First-principles data

| formula | space group | system | functional | calculated band gap [eV] | measured |
|---|---|---|---|---|---|
| L21 InPd<sub>2</sub>Sc | - | (110) slab, 4.6 Å thick | WC | 0.0 | - |
| Sn<sub>3</sub>Nb<sub>2</sub>S<sub>7</sub>Se<sub>3</sub> | Cm | two-dimensional (2D) nanosheet, 1-layer-thick film | HISS | 0.5 | - |
| TiZrMg<sub>2</sub>O<sub>6</sub> | R3 | - | DD-r2SCANH | 6.1 | - |
| PtPd<sub>3</sub>O<sub>2</sub>Cl<sub>4</sub> | C2/m | - | HSE06 hybrid DFT | 2.3 | - |
| SnAgFrCl<sub>2</sub>F<sub>4</sub> | C2 | - | HSE06 hybrid DFT | 4.4 | - |
| NiVSi | Pnma | - | HSE06 hybrid DFT | 0.0 | - |
| InGaTe | P3m1 | (11-20) surface, 8.3 Å film | DFT-LDA | 0.0 | - |
| In<sub>2</sub>Al<sub>3</sub>P<sub>2</sub>Sb<sub>3</sub> | Imm2 | - | SCAN+rVV10 | 1.0 | - |
| Zr<sub>3</sub>PbBa<sub>2</sub>O<sub>9</sub> | C2 | - | r2SCAN meta-GGA | 3.9 | - |
| PtTeSeS<sub>3</sub> | P-1 | - | B1WC | 0.8 | - |
| Zn<sub>3</sub>CdSe<sub>2</sub>Te<sub>2</sub> | P3m1 | (11-20) slab, 10.5 Å thick | HSE06 hybrid DFT | 2.2 | - |
| AlGe<sub>2</sub>Sb | I-42d | - | r2SCAN meta-GGA | 0.5 | - |
| Zn<sub>2</sub>HgMgS<sub>4</sub> | Cm | - | r2SCANh+SOC | 2.5 | - |
| M'-type yttrium tantalate | - | - | GW (G0W0@r2SCAN) | 5.9 | optical gap = 5.1 eV (at an unstated temperature, from absorption and luminescence, on a powder) |
| PdIrCo<sub>2</sub>Si<sub>2</sub> | P-4m2 | - | HSE06 hybrid DFT | 0.0 | - |
| Zn<sub>2</sub>Ca<sub>2</sub>Sr | Cmmm | (100) slab, 8.8 Å thick | HSE06 hybrid DFT | 0.0 | - |